## CaCu5In (Pnma)
r2SCAN results
volume per atom: 15.4 Å^3/atom

## FeKMo2O8 (P-3m1)
r2SCAN+U results
maximum local moment m_max: 4.05 μ_B
net magnetization: 0.00 T
energy of the lowest non-ferromagnetic order relative to the ferromagnetic state: -1 meV per magnetic atom

## Bi2Sc3Te (Cmcm)
r2SCAN+rVV10 results
magnetic moment: 0.00 μB per atom

## AsLa3N2 (Pmmn)
r2SCAN results
shear elastic modulus: 29 GPa
Young's modulus: 75 GPa

## Mn2Ti (P6_3/mmc)
r2SCAN results
volume per atom: 14.2 Å^3/atom
measured: volume = 13.38 Å³/atom (diffraction)

## BGaNa2O4 (I-4)
HSE06 results
calculated electronic band gap: 5.71 eV

## LiPN2 (I-42d)
HSE06 results
calculated electronic band gap: 5.13 eV

## BaZnSbF (P4/nmm)
r2SCAN results
volume per atom: 24.2 Å^3/atom
measured: volume = 24.08 Å³/atom (293 K, diffraction)

## ReCu72Si23 (P-6m2), no spin
r2SCAN results
formation energy: -0.02 eV atom⁻¹

## Ag2CdSSe3Sn (Cm)
HSE06 results
calculated E_g (direct): 0.81 eV
calculated band gap with SOC: 0.77 eV

## AgPd2PtS4 (P42/m)
r2SCAN results
mass density: 7.26 g/cm^3
energy relative to competing phases: 36 meV/atom
cohesive energy (E_coh): 3.93 eV atom⁻¹
total density of states (TDOS) at E_F: 0.28 per eV per atom

## Gd3SbO7 (Cmcm)
r2SCAN results
incompressibility: 165 GPa

## Ba2SrUO6 (P21/c)
r2SCAN results
formation energy: -3.35 eV atom⁻¹
measured: Ba2SrUO6 (perovskite type): formation enthalpy = -3257.3 kJ/mol (298.15 K, solution calorimetry)

## schmitterite (uranyl tellurite)
HSE06+D3 results
calculated electronic band gap: 3.98 eV

## Si16Ti15W (Cm)
r2SCAN results
magnetic moment: 0.00 μB per atom

## CaRhSi3 (I4mm)
r2SCAN results
elongation of the crystal's equilibrium form: 1.19
flatness of the minimum-surface-energy crystal shape: 1
fractional area of the dominant set of symmetry-equivalent faces on the Wulff polyhedron: 34.2 %
mean surface energy of the equilibrium morphology: 1.15 J m-2
formation energy of a 5 nm nanoparticle: -0.486 eV atom⁻¹
sphericity of the Wulff shape: 0.95

## BiGdSe3 (Pnma)
HSE06 results
calculated electronic band gap: 1.94 eV

## HfTaAlC (P-6m2), (10-10) surface
LDA results
E_surf: 2.37 J m-2

## Cu2ZnGeTe3S (Cm), (010) surface
r2SCAN results
remark: on the ZnGeTeS side of (010), C next to Zn, H to Te
dissociative chemisorption energy of CH4 with fragments on neighbouring sites at the r²SCAN level: 1.55 eV

## chalcopyrite AgInS2 (I-42d)
derived from HSE06, and from the study of doping limits (r2SCAN, against HSE06's band edges) results
separation of the n-type and p-type Fermi-level pinning energies: 1.58 eV

## InRh2Y2 (P4/mbm)
r2SCAN results
volume per atom: 21.1 Å^3/atom

## BNaO4Zn2 (P2_1/c), element: O
r2SCAN results
formation energy of a surface O vacancy: 3.28 eV

## trinickel boride (Pnma)
r2SCAN+rVV10 results
magnetic moment: 0.00 μB per atom

## Hf6CoAl2 (P-62m), (11-20) surface
r2SCAN results
r2SCAN E_ads(H2, molecular): -0.42 eV

## CoIn2 (Fddd)
r2SCAN results
calculated electronic band gap: 0.00 eV

## OZn2Zr3 (P4_132), (110) face
r2SCAN results
E_surf: 1.69 J m-2

## SeTeTi (P2_1/m)
r2SCAN+rVV10 results
volume per atom: 25.2 Å^3/atom

## C16CoTa8Ti7 (P-1), (1-31) face, spin-paired calculation
r2SCAN results
E_surf: 1.65 J m-2

## GeScSi (Cmcm), face: (0 1 0)
r2SCAN+rVV10 results
minimum surface energy among terminations of the (010) plane: 1.14 J m-2
WF of the (010) termination with the lowest surface energy: 4.44 eV

## As16GeMg16P16Sn15 (C2)
HSEsol results
magnetic moment: 0.00 μB per atom

## DyRu2Si2 (I4/mmm)
r2SCAN results
incompressibility: 163 GPa

## RhY3 (Pnma), spin-paired calculation
r2SCAN results
shear elastic modulus: 13.2 GPa
Young's modulus: 36.8 GPa